First-principles data

- Au4Ag5In3 (P3m1): vdW-DF-cx average volume per atom 18.4 Å³/atom
- C1 Hf1 N1 V1 (P3m1, No. 156): DFT-PBEsol average volume per atom 10.1 Å³/atom
- C1 O2 (P6222, No. 180): DFT (LDA) average volume per atom 7.9 Å³/atom [measured: C1 O2 (Pa-3): volume 14.82 Å³/atom (150 K, diffraction)]
- C5 Ge1 Si5 Sn1 (Cm, No. 8), (001) plane strained biaxially by +2%: DFT-r2SCAN average volume per atom 17.3 Å³/atom